Computed values

| crystal | space group | case | functional | remark | result | lab value |
|---|---|---|---|---|---|---|
| beta-Si3N4 | - | substitutional Sb impurity at the Si site, 1 in 12 | HSE03 | - | calculated largest eigenvalue gap in the neighborhood of the Fermi level 2.684 eV; calculated highest occupied to lowest unoccupied eigenvalue gap 0.000 eV | undoped Si3N4 (amorphous): band gap = 5.0 eV (approximate value) |
| LiC | Immm | B substituting for C, 1 in 16 | DFT-PBEsol | - | calculated largest eigenvalue gap in the neighborhood of the Fermi level 1.741 eV; calculated highest occupied to lowest unoccupied eigenvalue gap 0.886 eV | - |
| monoclinic Pb5S4Se | C2/m, no. 12 | - | WC | - | calculated largest eigenvalue gap in the neighborhood of the Fermi level 0.244 eV; calculated highest occupied to lowest unoccupied eigenvalue gap 0.244 eV | - |
| zinc-blende ZnS | - | neutral O interstitial defect, 32-atom cell | DFT-PBEsol | - | calculated largest eigenvalue gap in the neighborhood of the Fermi level 1.884 eV; calculated highest occupied to lowest unoccupied eigenvalue gap 1.884 eV | undoped ZnS (zincblende, F-43m): band gap = 3.54 eV (300 K, direct) |
| monoclinic CuCrO2 | C2/m, no. 12 | neutral O self-interstitial, 32-atom cell | DFT-HSE06 | doubtful | calculated largest eigenvalue gap in the neighborhood of the Fermi level 1.227 eV | undoped CuCrO2 (R-3m): band gap = 3.2 eV |
| Si | - | substitutional P, 1 in 54 | DFT-PBEsol | - | calculated largest eigenvalue gap in the neighborhood of the Fermi level 0.405 eV; calculated highest occupied to lowest unoccupied eigenvalue gap 0.000 eV | undoped Si (adamantine, Fd-3m): band gap = 1.12 eV (300 K) |
| BN | - | C substituting for N in a sheet, 6.25% C | DFT-PBEsol | - | calculated largest eigenvalue gap in the neighborhood of the Fermi level 3.421 eV; calculated highest occupied to lowest unoccupied eigenvalue gap 0.551 eV | - |
| orthorhombic Hf3ZrO8 | Pmm2, no. 25 | substitutional Sc impurity at the Hf site (site 2 of 2), 1 in 6 | optB88-vdW | - | calculated largest eigenvalue gap in the neighborhood of the Fermi level 4.400 eV; calculated highest occupied to lowest unoccupied eigenvalue gap 0.000 eV | - |
| Al4As3Sb | Amm2 | neutral Al vacancy (next to 3 As and 1 Sb), 32-atom cell | DFT-PBEsol | - | calculated largest eigenvalue gap in the neighborhood of the Fermi level 0.535 eV; calculated highest occupied to lowest unoccupied eigenvalue gap 0.000 eV | - |
| monoclinic GeSiN2O | Cm, no. 8 | substitutional Ga impurity at the Si site, 1 in 6 | DFT-PBE | - | calculated largest eigenvalue gap in the neighborhood of the Fermi level 3.345 eV; calculated highest occupied to lowest unoccupied eigenvalue gap 0.000 eV | - |
| tetragonal Al2PAs | P-4m2, no. 115 | substitutional Se impurity at the As site, 1 in 8 | PBE+D3(BJ) | - | calculated largest eigenvalue gap in the neighborhood of the Fermi level 1.093 eV; calculated highest occupied to lowest unoccupied eigenvalue gap 0.000 eV | - |
| beta-CaB2H8 | P42/m, no. 84 | - | HSE06@PBE | - | calculated largest eigenvalue gap in the neighborhood of the Fermi level 6.574 eV; calculated highest occupied to lowest unoccupied eigenvalue gap 6.574 eV | - |
| cubic BaCl2 | Fm-3m, no. 225 | substitutional K impurity at the Ba site, 12.5% K | WC | - | calculated largest eigenvalue gap in the neighborhood of the Fermi level 5.330 eV; calculated highest occupied to lowest unoccupied eigenvalue gap 0.000 eV | - |
| Ba2ZrSnO6 | Fm-3m | neutral Sn-on-Zr antisite, 40-atom cell | HSE06@PBE | - | calculated largest eigenvalue gap in the neighborhood of the Fermi level 4.614 eV; calculated highest occupied to lowest unoccupied eigenvalue gap 4.614 eV | undoped BaZr0.5Sn0.5O3 (alloy, Pm-3m): band gap = 4.2 eV (UV-vis diffuse reflectance at room temperature) |
| tetragonal Cr2MnO4 | I41/amd, no. 141 | substitutional Al impurity at the Mn site, 1 in 4 | DFT (LDA) | doubtful: the moment doesn't fit the electron count, so bands are partly filled on this k-mesh | calculated largest eigenvalue gap in the neighborhood of the Fermi level 0.749 eV; calculated highest occupied to lowest unoccupied eigenvalue gap 0.000 eV | undoped Cr2MnO4 (Fd-3m): band gap = 2.5 eV (single crystal, 10 K, optical conductivity onset from reflectivity) |
| rhombohedral Mg2GaAl3O8 | R-3m, no. 166 | neutral Al vacancy, 28-atom cell | DFT-r2SCAN | - | calculated largest eigenvalue gap in the neighborhood of the Fermi level 4.048 eV; calculated highest occupied to lowest unoccupied eigenvalue gap 0.000 eV | - |
| CsRbSnI6 | F-43m | neutral Rb-on-Cs antisite, 36-atom cell | DFT-PBEsol | - | calculated largest eigenvalue gap in the neighborhood of the Fermi level 1.881 eV; calculated highest occupied to lowest unoccupied eigenvalue gap 0.000 eV | - |
| MgH4ZnO4 | - | neutral O vacancy (3-fold site) in a sheet, 20-atom cell | HSE06@PBE | - | calculated largest eigenvalue gap in the neighborhood of the Fermi level 4.036 eV; calculated highest occupied to lowest unoccupied eigenvalue gap 4.036 eV | - |
| trigonal CaAs2O6 | P-31m, no. 162 | - | revTPSS | - | calculated largest eigenvalue gap in the neighborhood of the Fermi level 4.007 eV; calculated highest occupied to lowest unoccupied eigenvalue gap 4.007 eV | - |
| trigonal In4Ga3AlN8 | P3m1, no. 156 | neutral Al-on-Ga antisite (site 3 of 3), 48-atom cell | HSE06@PBE | - | calculated largest eigenvalue gap in the neighborhood of the Fermi level 1.215 eV; calculated highest occupied to lowest unoccupied eigenvalue gap 1.215 eV | - |
| trigonal Cd5HgS6 | P3m1, no. 156 | neutral S vacancy (site 2 of 6), 36-atom cell | HSE06@PBE | - | calculated largest eigenvalue gap in the neighborhood of the Fermi level 1.759 eV; calculated highest occupied to lowest unoccupied eigenvalue gap 1.759 eV | - |
| cubic Cs2SnI6 | Fm-3m, no. 225 | substitutional S impurity at the I site, 1 in 24 | r2SCAN+rVV10 | - | calculated largest eigenvalue gap in the neighborhood of the Fermi level 0.249 eV; calculated highest occupied to lowest unoccupied eigenvalue gap 0.000 eV | - |
| hexagonal WMo3Se8 | P-6m2, no. 187 | neutral Se vacancy (site 4 of 4), 48-atom cell | rev-vdW-DF2 | - | calculated largest eigenvalue gap in the neighborhood of the Fermi level 0.252 eV; calculated highest occupied to lowest unoccupied eigenvalue gap 0.252 eV | - |
| In4AlP4As | Cm | neutral As interstitial, 30-atom cell | DFT-HSE06 | - | calculated largest eigenvalue gap in the neighborhood of the Fermi level 0.572 eV; calculated highest occupied to lowest unoccupied eigenvalue gap 0.000 eV | - |